SiO2 [P3121], +2.4% biaxial strain in the (0001) plane | PBEsol | static relative permittivity: 4.6; vs lab value: unstrained SiO2 (hexagonal, P3121): static permittivity 4.5 (at 1 MHz)
NaAlH4 [I41/a] | PBE | static relative permittivity: 9.2
sodium tetrathioantimonate (Na$_3$SbS$_4$) [I$\bar{4}$3m], +2% uniaxial strain along [111] | PBEsol | static relative permittivity: 13.0
2H-SiC [P63mc] | PBEsol | static relative permittivity: 10.7; vs lab value: SiC (phase not stated, 6-layer polytype): static permittivity 9.7 (given for both 3C and 6H polytypes)
tungsten(IV) sulfide (WS$_2$) [P6$_3$/mmc], +3.6% biaxial strain in the (0001) plane, other dimensions held | PBE+D3(BJ) | static relative permittivity: 12.0
ZrCoBi [F$\bar{4}$3m], -1% uniaxial strain along [001] | PBEsol | static relative permittivity: 29.0
fluorite-type mercury difluoride, at 10 GPa | PBE+D3(BJ) (remark: doubtful) | static relative permittivity: 9.0
LiH$_2$N [Fddd] | PBE+D3(BJ) | static relative permittivity: 6.2
zinc telluride (ZnTe), +2.4% biaxial strain in the (001) plane | PBE (remark: doubtful) | static relative permittivity: 12.7; vs lab value: unstrained ZnTe (zincblende, F-43m): static permittivity 10.1 (single crystal, clamped)
InGaAlP$_3$ [P3m1], +2% biaxial strain in the (0001) plane, other dimensions held | PBEsol (remark: doubtful) | static relative permittivity: 13.1
tetragonal calcium wolframate | PBE | static relative permittivity: 11.4; vs lab value: static permittivity 10.7 (powder, microwave permittivity measurement)
bismuth antimonate (BiSbO$_4$) [Cmmm], +1.6% uniaxial strain along [010] | PBE | static relative permittivity: 27.0; vs lab value: unstrained BiSbO4 (C2/c): static permittivity 19.3 (powder, microwave dielectric measurement)
MgZnO2 [P3m1], at 15 GPa | PBE | static relative permittivity: 6.7
CaHBr [P63/mmc] | PBE | static relative permittivity: 13.3
lithium calcium germanate (Li$_2$CaGeO$_4$) [I$\bar{4}$2m], -1% biaxial strain in the (001) plane | PBEsol | static relative permittivity: 9.6
ordered BeSe$_{0.75}$S$_{0.25}$ [P$\bar{4}$3m], -1% biaxial strain in the (111) plane | PBE | static relative permittivity: 7.6
zinc monoselenide (ZnSe) | PBEsol (remark: doubtful) | static relative permittivity: 10.3; vs lab value: static permittivity 9.2 (300 K)
hexagonal lanthanum oxysulphide [P$\bar{3}$m1], +2.4% biaxial strain in the (11-20) plane | PBEsol | static relative permittivity: 17.7
hawleyite (cadmium monosulfide) | PBE (remark: doubtful) | static relative permittivity: 10.3; vs lab value: CdS (hexagonal, P63mc): static permittivity 8.9 (single crystal)
BaLiTeF [P4/nmm] | PBEsol | static relative permittivity: 11.1
ordered GaP$_{0.75}$As$_{0.25}$ [Amm2], at 1.5 GPa | PBE (remark: doubtful) | static relative permittivity: 13.3
aluminium nitride (AlN) [Fm$\bar{3}$m], +2% biaxial strain in the (111) plane | PBEsol | static relative permittivity: 21.0; vs lab value: unstrained AlN (P63mc): static permittivity 8.8 (at 10 GHz)
cubic calcium difluoride | PBEsol | static relative permittivity: 7.8; vs lab value: static permittivity 6.8 (fluorite)
alpha-lithium metagallate [R$\bar{3}$m], +2.4% uniaxial strain along [11-20] | PBEsol | static relative permittivity: 17.7; vs lab value: unstrained LiGaO2 (Pna21): static permittivity 8.5 (for longitudinal-wave transducer element)